Calculations on CuNi9O10 (P-1) (at 600 K) with r2SCAN+U yield a lattice thermal conductivity of 5.9 W/(m K), an isotopically pure lattice thermal conductivity of 5.9 W/(m K), a lattice thermal conductivity in 100 nm grains of 4.8 W/(m K), a lattice thermal diffusivity of 1.4 mm²/s, an isochoric heat capacity of 4.27 MJ/(m³ K) and a heat capacity weighted anharmonic linewidth percent of frequency of 5.0. With r2SCAN meta-GGA, we obtain for Cu2CdSnSe3S (#8) (for T = 300 K) a lattice thermal conductivity (a) of 5.4 W/(m K), a lattice thermal conductivity (b) of 4.8 W/(m K) and a lattice thermal conductivity (c) of 4.9 W/(m K). Calculations on AlSnO3 (#162) (for T = 600 K) with r2SCAN meta-GGA yield a lattice thermal conductivity (a) of 11 W/(m K), a lattice thermal conductivity (b) of 11 W/(m K) and a lattice thermal conductivity (c) of 7.0 W/(m K). Calculations on LaGeBO5 (P31) (at 300 K) with r2SCAN meta-GGA yield a lattice thermal conductivity (a) of 2.7 W/(m K), a lattice thermal conductivity (b) of 2.7 W/(m K) and a lattice thermal conductivity (c) of 4.8 W/(m K). With r2SCAN meta-GGA, we obtain for ordered Mg0.5Zn0.5S (#26) (for T = 600 K) a lattice thermal conductivity of 6.3 W/(m K), an isotopically pure lattice thermal conductivity of 6.4 W/(m K), a lattice thermal conductivity in 100 nm grains of 3.8 W/(m K), a lattice thermal diffusivity of 3.3 mm²/s, an isochoric heat capacity of 1.90 MJ/(m³ K) and a heat capacity weighted anharmonic linewidth percent of frequency of 2.5. With r2SCAN+U, we obtain for MnHfO3 (R-3) (at 300 K) a lattice thermal conductivity of 6.5 W/(m K), an isotopically pure lattice thermal conductivity of 6.5 W/(m K), a lattice thermal conductivity in 100 nm grains of 3.7 W/(m K), a lattice thermal diffusivity of 2.4 mm²/s, an isochoric heat capacity of 2.71 MJ/(m³ K) and a heat capacity weighted anharmonic linewidth percent of frequency of 2.5. With r2SCAN meta-GGA, we obtain for Zr5Ge4 (#92) (for T = 300 K) (remark: metallic, and in good metals electrons carry most of the heat; the lattice part leaves out scattering by electrons, so may be too high) a lattice thermal conductivity (a) of 4.8 W/(m K), a lattice thermal conductivity (b) of 4.8 W/(m K) and a lattice thermal conductivity (c) of 4.2 W/(m K). With r2SCAN meta-GGA, we obtain for SnGeMoO6 (#102) (for T = 300 K) a lattice thermal conductivity of 11 W/(m K), an isotopically pure lattice thermal conductivity of 11 W/(m K), a lattice thermal conductivity in 100 nm grains of 7.5 W/(m K), a lattice thermal diffusivity of 3.9 mm²/s, an isochoric heat capacity of 2.80 MJ/(m³ K) and a heat capacity weighted anharmonic linewidth percent of frequency of 1.8. With r2SCAN+rVV10, we obtain for BaYCuSe3 (#63) (for T = 600 K) a lattice thermal conductivity of 1.1 W/(m K), an isotopically pure lattice thermal conductivity of 1.2 W/(m K), a lattice thermal conductivity in 100 nm grains of 0.98 W/(m K), a lattice thermal diffusivity of 0.71 mm²/s, an isochoric heat capacity of 1.61 MJ/(m³ K) and a heat capacity weighted anharmonic linewidth percent of frequency of 5.5. Calculations on Li4Ca3Si2N6 (#12) (for T = 300 K) with r2SCAN meta-GGA yield a lattice thermal conductivity of 4.3 W/(m K), an isotopically pure lattice thermal conductivity of 4.4 W/(m K), a lattice thermal conductivity in 100 nm grains of 3.5 W/(m K), a lattice thermal diffusivity of 1.7 mm²/s, an isochoric heat capacity of 2.60 MJ/(m³ K) and a heat capacity weighted anharmonic linewidth percent of frequency of 2.3. Calculations on LiCrP2O7 (P21) (at 600 K) with r2SCAN+U yield a lattice thermal conductivity (a) of 3.3 W/(m K), a lattice thermal conductivity (b) of 2.8 W/(m K) and a lattice thermal conductivity (c) of 2.8 W/(m K). Calculations on CaV(CO3)2 (R-3) (at 300 K) with r2SCAN+U yield a lattice thermal conductivity (a) of 7.8 W/(m K), a lattice thermal conductivity (b) of 7.8 W/(m K) and a lattice thermal conductivity (c) of 6.5 W/(m K). Calculations on 3R-MoS2 (#160) (for T = 600 K) with r2SCAN+rVV10 yield a lattice thermal conductivity (a) of 49 W/(m K), a lattice thermal conductivity (b) of 49 W/(m K) and a lattice thermal conductivity (c) of 1.5 W/(m K). Calculations on CuSO4 (Pnma) (at 300 K) with r2SCAN meta-GGA yield a lattice thermal conductivity of 2.5 W/(m K), an isotopically pure lattice thermal conductivity of 2.5 W/(m K), a lattice thermal conductivity in 100 nm grains of 2.1 W/(m K), a lattice thermal diffusivity of 1.0 mm²/s, an isochoric heat capacity of 2.40 MJ/(m³ K) and a heat capacity weighted anharmonic linewidth percent of frequency of 3.0. Calculations on MgIn4SnSe8 (#160) (for T = 300 K) with r2SCAN+rVV10 (remark: metallic, and in good metals electrons carry most of the heat; the lattice part leaves out scattering by electrons, so may be too high) yield a lattice thermal conductivity of 1.3 W/(m K), an isotopically pure lattice thermal conductivity of 1.3 W/(m K), a lattice thermal conductivity in 100 nm grains of 0.90 W/(m K), a lattice thermal diffusivity of 0.90 mm²/s, an isochoric heat capacity of 1.48 MJ/(m³ K) and a heat capacity weighted anharmonic linewidth percent of frequency of 4.4. Calculations on RbCaAs (#129) (for T = 600 K) with r2SCAN+rVV10 yield a lattice thermal conductivity (a) of 1.1 W/(m K), a lattice thermal conductivity (b) of 1.1 W/(m K) and a lattice thermal conductivity (c) of 0.50 W/(m K). Calculations on SrMg3Si2 (#12) (for T = 300 K) with r2SCAN meta-GGA (remark: metallic, and in good metals electrons carry most of the heat; the lattice part leaves out scattering by electrons, so may be too high) yield a lattice thermal conductivity of 2.2 W/(m K), an isotopically pure lattice thermal conductivity of 2.2 W/(m K), a lattice thermal conductivity in 100 nm grains of 1.6 W/(m K), a lattice thermal diffusivity of 1.3 mm²/s, an isochoric heat capacity of 1.67 MJ/(m³ K) and a heat capacity weighted anharmonic linewidth percent of frequency of 2.0. Experiment gives VO2 (P21/c) a thermal conductivity of 3.5 W/(m K) (polycrystal, 99% dense, 295 K, laser flash). Calculations on VO2 (#130) (for T = 300 K) with r2SCAN+U yield a lattice thermal conductivity of 8.4 W/(m K), an isotopically pure lattice thermal conductivity of 8.5 W/(m K), a lattice thermal conductivity in 100 nm grains of 5.1 W/(m K), a lattice thermal diffusivity of 3.2 mm²/s, an isochoric heat capacity of 2.65 MJ/(m³ K) and a heat capacity weighted anharmonic linewidth percent of frequency of 1.4. Calculations on α-IrSn4 (for T = 600 K) with r2SCAN meta-GGA (remark: metallic, and in good metals electrons carry most of the heat; the lattice part leaves out scattering by electrons, so may be too high) yield a lattice thermal conductivity (a) of 1.5 W/(m K), a lattice thermal conductivity (b) of 1.5 W/(m K) and a lattice thermal conductivity (c) of 1.7 W/(m K). Calculations on fluorite ThO2 (for T = 600 K) with r2SCAN meta-GGA yield a lattice thermal conductivity of 7.3 W/(m K), an isotopically pure lattice thermal conductivity of 7.4 W/(m K), a lattice thermal conductivity in 100 nm grains of 5.9 W/(m K), a lattice thermal diffusivity of 2.7 mm²/s, an isochoric heat capacity of 2.68 MJ/(m³ K) and a heat capacity weighted anharmonic linewidth percent of frequency of 4.1. Calculations on CdPt3O6 (#65) (for T = 600 K) with r2SCAN meta-GGA yield a lattice thermal conductivity of 18 W/(m K), an isotopically pure lattice thermal conductivity of 18 W/(m K), a lattice thermal conductivity in 100 nm grains of 10 W/(m K), a lattice thermal diffusivity of 5.6 mm²/s, an isochoric heat capacity of 3.24 MJ/(m³ K) and a heat capacity weighted anharmonic linewidth percent of frequency of 1.1. With r2SCAN meta-GGA, we obtain for Pr2O2(CN2) (P-3m1) (at 300 K) a lattice thermal conductivity (a) of 11 W/(m K), a lattice thermal conductivity (b) of 11 W/(m K) and a lattice thermal conductivity (c) of 5.0 W/(m K). When Ni3Al (Pm-3m) is measured, the thermal conductivity is 28.85 W/(m K) (L1_2). With r2SCAN meta-GGA, we obtain for γ′-Ni3Al (#221) (for T = 300 K) (remark: metallic, and in good metals electrons carry most of the heat; the lattice part leaves out scattering by electrons, so may be too high) a lattice thermal conductivity of 20 W/(m K), an isotopically pure lattice thermal conductivity of 22 W/(m K), a lattice thermal conductivity in 100 nm grains of 15 W/(m K), a lattice thermal diffusivity of 6.0 mm²/s, an isochoric heat capacity of 3.39 MJ/(m³ K) and a heat capacity weighted anharmonic linewidth percent of frequency of 0.97. In experiments on RbZn4As3 (P4/mmm), the thermal conductivity is 1.61 W/(m K) (polycrystal, doped, 97% dense, 312 K, less the electrons' part, laser flash). Calculations on RbZn4As3 (#123) (for T = 300 K) with r2SCAN meta-GGA yield a lattice thermal conductivity of 1.5 W/(m K), an isotopically pure lattice thermal conductivity of 1.5 W/(m K), a lattice thermal conductivity in 100 nm grains of 1.3 W/(m K), a lattice thermal diffusivity of 0.85 mm²/s, an isochoric heat capacity of 1.78 MJ/(m³ K) and a heat capacity weighted anharmonic linewidth percent of frequency of 6.4.